Simulation summary

* Cu$_{3}$Rh (space group R$\bar{3}$m), with the lattice vectors of NiCu$_{3}$: RPBE calculated band gap 0.00 eV
* cubic perovskite AlLaO$_{3}$, -0.75% (001) biaxial strain: HSE06@PBE calculated band gap 5.02 eV; vs lab value: unstrained AlLaO3 (perovskite, R-3c): band gap 5.6 eV
* MoWTe$_{4}$, atomically thin sheet: HSE06@PBE calculated band gap 1.60 eV
* orthorhombic Bi$_2$TiFeO$_6$ (space group Amm2, No. 38): DFT-PBE (remark: doubtful: it relaxed to a cell whose proportions differ from the given one's by over 8%) calculated band gap 0.17 eV
* Tl$_{3}$PBr$_{6}$ (space group Fm$\bar{3}$m), 1 GPa: PBE0@PBE calculated band gap 1.44 eV
* InSbSeTe$_{2}$ (space group C2/m), with the lattice vectors of BiSbSeTe$_{2}$: DFT (LDA) calculated band gap 0.00 eV
* BiInSe3, sheet, +3% biaxial strain in its plane: TPSS calculated band gap 1.07 eV
* SiGe (space group P$\bar{3}$m1), +2.4% (0001) biaxial strain: rev-vdW-DF2 calculated band gap 0.00 eV; vs lab value: Si0.5Ge0.5 (alloy, amorphous): optical gap 1.45 eV (film, hydrogenated a-Si,Ge:H, about 50 at.% Ge, glow discharge, Tauc plot)
* Ga4AlAs5 (space group I-4): DFT-PBE calculated band gap 0.49 eV; vs lab value: Al0.2Ga0.8As (alloy, F-43m): band gap 1.7 eV (film, host layers of quantum well solar cell)
* K$_{2}$Te (space group P6$_{3}$/mmc): DFT-PBEsol calculated band gap 1.50 eV
* β′-CdAg: PBE+D3(BJ) calculated band gap 0.00 eV; vs lab value: band gap 0 eV (metallic, no gap)
* Ru2GeSi (space group P21), +0.5% biaxial strain in the (001) plane: DFT-PBEsol (remark: doubtful: the gap is so narrow that the bands may be crossed or inverted) calculated band gap 0.13 eV; vs lab value: unstrained RuSi0.5Ge0.5 (alloy, P213): band gap 0.2 eV (electrical transport)
* NaNbO3 (space group R3m): HSE06@PBE calculated band gap 4.12 eV; vs lab value: NaNbO3 (Pbcm): band gap 3.48 eV
* TiZrTa$_{2}$O$_{8}$ (space group Pmm2): DFT-PBEsol calculated band gap 0.00 eV
* NaSb (space group P4/mmm), +2% biaxial strain in the (001) plane: WC calculated band gap 0.00 eV; vs lab value: unstrained NaSb (P21/c): band gap 0.82 eV
* HfSnS4 (space group Cmmm), +2% biaxial strain in the (001) plane: SCAN calculated band gap 0.00 eV